Computed values

Calculations on fluorite-type CoSi2 with PET-OMAD-S (machine-learned potential) yield a V/N of 12 Å3/atom. Measurements on it find a volume of 12.87 Å³/atom (diffraction).
With PBE, we obtain for GaAlAs2 (gallium aluminum arsenide) (space group P3m1, no. 156) a V/N of 24 Å3/atom.
With PET-OMAD-S (machine-learned potential), we obtain for Cs2CuAlCl6 (space group Fm-3m) a V/N of 24 Å3/atom.
Calculations on Li6SbBi (space group R-3m) (-0.5% biaxial strain in the (0001) plane) with r2SCAN yield a V/N of 18 Å3/atom.
Calculations on CdZn2In2O6 (cadmium zinc indium oxide) (space group R3m, no. 160) (biaxial ε∥ = +0.8%, (11-20) plane) with SevenNet-l3i5 (machine-learned potential) yield a V/N of 14 Å3/atom.
Calculations on Al4SbN3 (space group Cm, no. 8) with r2SCAN+D4 yield a V/N of 15 Å3/atom.
Calculations on Al3B3N4As2 (space group P3m1, no. 156) (at 3 GPa) with PBE+D3(BJ) yield a V/N of 12 Å3/atom.
Calculations on CoTe (cobalt telluride) (space group P63/mmc, no. 194) (at 1 GPa) with PBEsol yield a V/N of 17 Å3/atom.